Calculated properties

PBE0@PBE run on monoclinic SiGe2N4 (P2_1/m, No. 11), (010) slab, thickness t = 7.6 Å finished: CBM depth below vacuum = 4.22 eV
DFT (LDA) run on trigonal CaZn2Sb2 (P-3m1, No. 164) finished: formation energy per atom = -0.45 eV atom⁻¹
DFT (r2SCAN) run on rhombohedral NiCO3 (R-3c, No. 167), Zn-for-Ni substitution (Zn(Ni)), on 1 of 8 sublattice sites finished: computed largest energy gap near the Fermi level = 2.877 eV, computed electronic gap between occupied and empty levels = 2.877 eV
SevenNet-l3i5 (machine-learned potential) run on rock-salt LiCl (Fm-3m) finished: cell volume per atom = 17.2 Å3/atom; vs measured: volume = 17.00 Å³/atom (diffraction)
revPBE run on cubic ordered Sc0.25Al0.75N (Pm-3m, No. 221) (remark: doubtful: it includes the strain energy of another functional's geometry) finished: enthalpy of mixing ΔH_mix from the Fm-3m end members ScN and AlN = 158.5 meV/atom
DFT (LDA) run on tetragonal LiTiO2 (I4_1/amd, No. 141), (001) slab, thickness t = 4.2 Å finished: computed energy gap = 0.00 eV
DFT (LDA) run on monoclinic Ag2As2S3Te3 (Cm, No. 8) finished: cell volume per atom = 23.8 Å3/atom
DFT (LDA) run on monoclinic In3PAs2 (C2, No. 5), (100) slab, thickness t = 18.9 Å finished: E_vac − E_VBM = 5.09 eV
optB88-vdW run on HfZrSe2Te2 (Pm), sheet, 1 layer finished: near-Fermi-level density of states (DOS, window half-width ≈ 0.2 eV) = 0.149 states/eV per atom
DFT (LDA) run on trigonal SnTi2S6 (P-3m1, No. 164), Bi-for-S substitution (Bi(S)) (site 1 of 3), x_Bi = 4.17% (remark: doubtful) finished: net magnetic moment of the simulation cell (spin only) = 0.002 μ_B, largest on-site spin moment = 0.000 μ_B
DFT-PBEsol run on rhombohedral MnS (R-3m, No. 166), N-for-S substitution (N(S)), on 1 of 14 sublattice sites (remark: doubtful) finished: net magnetic moment of the simulation cell (spin only) = 0.003 μ_B, largest on-site spin moment = 3.932 μ_B
hybrid DFT (HSE06) run on GaAlSb2 (R3m) finished: computed energy gap = 1.23 eV
DFT-PBEsol run on rhombohedral Ag2Cu2Al (R3m, No. 160), (11-20) slab, thickness t = 5.6 Å finished: average nearest-neighbor distance = 2.509 Å, slab thickness between the outermost nuclei = 4.339 Å, separation of the closest pair of atoms = 2.408 Å
DFT-PBEsol run on tetragonal FeCu (P4/mmm, No. 123) (remark: doubtful) finished: average nearest-neighbor distance = 2.463 Å
WC run on CuPt-ordered GaAs0.5Sb0.5 (R3m, No. 160), (11-20) slab, thickness t = 4.2 Å finished: computed energy gap = 1.26 eV; vs measured: bulk GaAs0.5Sb0.5 (alloy, F-43m): band gap = 0.81 eV
hybrid DFT (HSE06) run on rhombohedral ScInO3 (R3c, No. 161) finished: computed energy gap = 4.45 eV